In2Cr2C in P63/mmc, no. 194, in the unit cell of Mo2In2C by DFT-r2SCAN => calculated band gap Eg 0.00 eV
Fe2YbO4 in R-3m, no. 166 by rev-vdW-DF2 => atomic volume 12.0 Å³ per atom [measured: volume 12.33 Å³/atom (diffraction)]
BaCuMnSe3 in P21/m by SOGGA => electronic density of states near the Fermi level (within about 0.4 eV) 0.395 states/eV per atom, degree of spin polarisation around EF 78.07 %, highest spin magnetic moment among all atomic sites 3.684 μB
C20H17ClN2O4 in P1, at 4 GPa by MGGAC (remark: doubtful) => reciprocal of the direction-averaged inverse hole effective mass 2.573 m₀